Simulation summary

PET-OMAD-S (machine-learned potential) predicts that AuBi6Ga3In2 (P3m1, #156) has a compression modulus of 39 GPa.
MACE-MPA-0 (machine-learned potential) gives HgZn2Te3 (P63mc) a compression modulus of 42 GPa.
PET-OMat-S (machine-learned potential) predicts that MoN2Ti3 (C222, #21) has a compression modulus of 185 GPa.
PET-OMAD-S (machine-learned potential) gives YSc3InN5 (Cm) a compression modulus of 185 GPa.
SevenNet-0 (machine-learned potential) gives Sr3Hf2NbO9 (P4/mmm) a compression modulus of 164 GPa.
MACE-MPA-0 (machine-learned potential) predicts that Cu2ZnHfO4 (P-3m1) has a compression modulus of 142 GPa.
PBEsol gives Cs2Te (P63/mmc, #194) a compression modulus of 14 GPa.
PET-OMAD-S (machine-learned potential) predicts that MoSi4Zr (Cmme, #67) has a compression modulus of 153 GPa.
PBE predicts that Ga4P3Sb (Amm2, #38) (with the lattice vectors of In4P3Sb) has a compression modulus of 17 GPa.
PBE+D3(BJ) predicts that SSeTi (P3m1, #156) (with the lattice vectors of SnSSe) has a compression modulus of 10 GPa.
SevenNet-l3i5 (machine-learned potential) predicts that AlO7ScSi2 (C2, #5) has a compression modulus of 166 GPa.
MACE-MPA-0 (machine-learned potential) gives AlWMoNi (F-43m) a compression modulus of 200 GPa.
PBEsol predicts that Al4P3As (Cm) has a compression modulus of 83 GPa.
PET-MAD-S 1.6 (machine-learned potential) gives Ba2F3N3Ti2 (Cm, #8) a compression modulus of 79 GPa.
MACE-MPA-0 (machine-learned potential) predicts that Al3As2Sb (P3m1, #156) (with the lattice vectors of Ga3As2Sb) has a compression modulus of 59 GPa.
LDA gives α-GeTe (R3m) a compression modulus of 47 GPa. Experiment gives it a bulk modulus of 36.7 GPa (resonant ultrasound spectroscopy at room temperature).
MACE-MPA-0 (machine-learned potential) gives Sr4ScNbSe8 (C2/m) a compression modulus of 46 GPa.
MACE-MPA-0 (machine-learned potential) gives GeSiTa2 (Pmmm, #47) a compression modulus of 205 GPa.
PBE gives GeO3Sn (Pm-3m, #221) a compression modulus of 153 GPa.
PET-OMAD-S (machine-learned potential) predicts that C2HfSi (P63mc, #186) has a compression modulus of 165 GPa.
MACE-MPA-0+D3(BJ) (machine-learned potential) predicts that InO6ScZn3 (R3m, #160) has a compression modulus of 139 GPa.
PBE predicts that Cs4RhPtF12 (P-3m1) has a compression modulus of 15 GPa.
PET-OMat-S (machine-learned potential) gives Ni8GeSi7 (Pm) a compression modulus of 160 GPa.
r²SCAN gives C15 HfZn2 a compression modulus of 121 GPa.